Computed values

Within r2SCAN, Y6Rh2Al [Immm] is found to have a bulk modulus B of 66 GPa.

NbNi2 [I4/mmm] was studied in r2SCAN, where its bulk modulus B equals 218 GPa.

Within r2SCAN, Y2Ag2Al3 [C2/m] is found to have a bulk modulus B of 86 GPa.

TiIr6Al5 [Immm] was studied in r2SCAN, where its bulk modulus B equals 249 GPa.

Ca2N [R-3m] was studied in r2SCAN+rVV10, where its bulk modulus B equals 37 GPa. In the lab, it shows a bulk modulus of 45 GPa (synchrotron powder XRD in a diamond-anvil cell at room temperature).

Tc3P [I-42m] was studied in r2SCAN, where its bulk modulus B equals 273 GPa.

Within r2SCAN, Nb4CoAs [P4/mcc] is found to have a bulk modulus B of 198 GPa.

Within r2SCAN, PtScF6 [P-1] is found to have a bulk modulus B of 24 GPa.

Within r2SCAN, Zr2Fe3Al [R-3m] is found to have a bulk modulus B of 130 GPa.

Within r2SCAN, MnRh4Ga5 [P4/mmm] is found to have a bulk modulus B of 170 GPa.

Within r2SCAN+rVV10, ordered Cd0.2Zn0.8Te0.8S0.2 [Imm2] is found to have a bulk modulus B of 54 GPa.

Within r2SCAN, Ag2CdSiSe2S2 [Fmm2] is found to have a bulk modulus B of 58 GPa.

Cu3Ni(OH)6Cl2 [R-3m] was studied in r2SCAN+U, where its bulk modulus B equals 76 GPa.

NiInF6 [P-1] was studied in r2SCAN+U, where its bulk modulus B equals 39 GPa.

PdSiSb [P2_1/c] was studied in r2SCAN, where its bulk modulus B equals 110 GPa.

Within r2SCAN, monoclinic SnF2 is found to have a bulk modulus B of 18 GPa. Experiment gives it a bulk modulus of 17.19 GPa (monoclinic, single crystal, 293 K, adiabatic, Hill average of single-crystal constants, ultrasonic pulse).